Formula & Symmetry & System & experiment & Functional & Remark & Result \\
\hline
cubic SrSiO3 & Pm-3m, No. 221 & at 10 GPa & SrSiO3 (monoclinic) at ambient pressure: refractive index = 1.599 (at 589 nm, smaller of two listed indices) & GGA-PBEsol & - & softest optical mode frequency at q = 0 (negative if unstable) 264.3 cm^-1; average high-frequency dielectric constant 3.936; zero-frequency electronic refractive index (directional average) 1.984; birefringence (n_e − n_o) 0.000 \\
BSiPN4 & R3 & - & - & TM & - & computed E_g (direct) 4.736 eV \\
Hf3STe3Se2 & P1 & - & - & r2SCAN+D3(BJ) & - & density ρ 7.287 g/cm3; average nearest-neighbor distance 2.676 Å; lattice parameter a 6.651 Å; b 6.652 Å; length of lattice vector c 7.549 Å; mean Se–neighbor distance (3 nearest neighbors) 2.669 Å \\
monoclinic CaV2O6 & C2/m, No. 12 & -4.5% biaxial strain in the (001) plane & unstrained CaV2O6 (monoclinic, C2/m): static permittivity = 10.2 (ceramic, microwave frequency, 95.5% dense) & r²SCAN & - & total (electronic + ionic) dielectric constant 9.7 \\
orthorhombic Cr2Fe & Cmcm, No. 63 & - & - & MACE-MPA-0 (machine-learned potential) & - & arithmetic mean of the Voigt and Reuss shear moduli 95.43 GPa; Young's modulus (Voigt–Reuss–Hill average) 239.4 GPa; Poisson's ratio (Hill) 0.254; speed of sound (longitudinal, polycrystalline) 6.176 km s⁻¹; speed of sound (shear waves, polycrystal) 3.545 km s⁻¹; elastic-constant Debye temperature T_D 517.1 K \\
InN & P-6m2 & - & - & GGA-PBEsol & - & density of electronic states g(E) within roughly 0.2 eV on either side of the Fermi level 0.191 states/eV per atom; mean carrier speed at the Fermi energy 3.936 10⁵ m/s \\
cubic perovskite SrFeO3 & Pm-3m, No. 221 & +1.5% biaxial strain in the (110) plane & SrFeO3 (Pm-3m): band gap = 0.0 eV (film, ellipsometry) & r2SCAN+rVV10 & - & computed VBM–CBM gap 0.00 eV \\
tetragonal YScCu6 & P4/mmm, No. 123 & - & - & revTPSS & - & cell volume per atom 14.6 Å³/atom \\
tetragonal RhCu2Mg3 & P4/mmm, No. 123 & - & - & HSE & - & density of electronic states g(E) within roughly 0.2 eV on either side of the Fermi level 0.271 states/eV per atom \\
GaIn4As3Bi2 & R3m & - & - & HSE & - & formation energy from the elements -0.21 eV per atom \\
tetragonal NiSn4 & I4/mmm, No. 139 & +1.2% biaxial strain in the (001) plane & - & HSE & without LO-TO splitting & highest-frequency Γ mode without LO–TO splitting 162 cm^-1 \\
orthorhombic SrCaMgP2 & Cmc2_1, No. 36 & - & - & r²SCAN & - & m_e* 0.37 m_0 \\